DFT results

| Formula | Space group | System | Method | Remark | Result | observed |
|---|---|---|---|---|---|---|
| MnCoPtPd | Pmmm | on the lattice of MnCoPtNi | PBEsol | doubtful | density of states within about 0.2 eV of the Fermi energy 1.185 states/eV per atom; spin polarization near the Fermi level 41.02 % | - |
| MnFe2Ni9 | P4/mmm | - | PET-OMat-S (machine-learned potential) | - | shear modulus (VRH average) 93.89 GPa; Young's modulus (Voigt–Reuss–Hill average) 237.4 GPa; c11 241.7 GPa; c12 129.6 GPa; c13 131.4 GPa; c33 241.8 GPa | - |
| In2Al2PBi3 | Pmm2 | - | PBEsol | - | bulk modulus B_0 45 GPa | - |
| NaCl-type strontium oxide | - | at 10 GPa | rigid-ion Morse (force field) | without LO-TO splitting | ω_max(Γ) 371 cm^-1 | SrO (Fm-3m) at ambient pressure: highest zone-centre phonon = 224 cm⁻¹ |
| Cs2SnBr3I3 | Fmm2 | - | PBE | - | V/N 44.4 Å³/atom | - |
| PdPtNi6Si8 | Pm | - | MACE-MPA-0 (machine-learned potential) | - | ΔE_f -0.52 eV/atom | - |
| Co3Pd | C2/m | - | PBE | - | average nearest-neighbor distance at the 12-coordinate Pd site 2.609 Å | - |
| Cd2BiCl | P-6m2 | - | PBEsol | - | ΔE_f -0.23 eV/atom | - |
| AgIn3 | P-6m2 | - | LDA | - | calculated E_gap 0.00 eV | - |
| W2PtNi | Pmmm | - | r2SCAN | - | V/N 14.3 Å³/atom | - |
| SrCaRu2O6 | P4/mmm | at 8 GPa | r2SCAN | doubtful | net magnetization 0.40 Bohr magnetons per atom | - |
| VPtSi | F-43m | on the lattice of VNiSi | PBE | - | density of states within about 0.2 eV of the Fermi energy 0.719 states/eV per atom; average band velocity magnitude at E_F 2.416 10⁵ m/s; spin polarization near the Fermi level 44.23 %; highest spin magnetic moment among all atomic sites 0.678 μ_B | - |
| RbAlO2 | Fd-3m | +2.4% biaxial strain in the (001) plane, other dimensions held | GLLB-SC | - | calculated E_gap 6.92 eV | - |
| Ba3TaTi2O9 | P4/mmm | +3.38% shear strain between [100] and [001] | r2SCAN | - | elastic strain energy 5.273 meV atom⁻¹; tangential stress 3.807 GPa | - |
| GeSi3 | Pmn21 | -0.75% biaxial strain in the (001) plane | Tersoff (force field) | without LO-TO splitting | ω_max(Γ) 529 cm^-1 | Si0.75Ge0.25 (diamond-type random alloy, Fd-3m): highest zone-centre phonon = 502 cm⁻¹ (film, 300 K, Raman scattering) |
| Si2GeN4 | P21/m | +1% uniaxial strain along [010] | GFN1-xTB (tight binding) | - | lowest zone-center optical phonon frequency (negative if imaginary) 109.7 cm^-1 | - |